DFT results

NaLi3SiS4 (space group Cc); r2SCANh; heat of formation -1.34 eV atom⁻¹
Mn2TiTaO6 (space group R3); DFT-r2SCAN; theoretical density 6.37 g cm⁻³; energy relative to competing phases 45 meV atom⁻¹; atomisation energy per atom 6.28 eV atom⁻¹
ZrFe2Si2 (space group I4/mmm); DFT-r2SCAN; magnetization M 0.00 μB/atom
NbCrSi (space group P-62m), spin-restricted; DFT-r2SCAN; K_0 225 GPa
ordered In0.5Al0.5P (space group I-42d); HSEsol; calculated energy band gap 2.23 eV [experiment: In0.5Al0.5P (alloy, F-43m): smallest direct gap = 2.61 eV (film, 6e+17 carriers per cm³, p-type cladding layer in laser structure, photoreflectance)]
Ba2Mg14Al3 (space group R-3m); DFT-PBEsol; volume 24.3 A^3/atom
pyrite-type NiSe2 (space group Pa-3), spin-restricted; DFT-r2SCAN; heat of formation -0.25 eV atom⁻¹ [experiment: NiSe2 (Pa-3): formation enthalpy = -109 kJ/mol (give or take 0.044, at 298 K)]
YAgTe2 (space group P-421m); r2SCAN+rVV10; K_0 47 GPa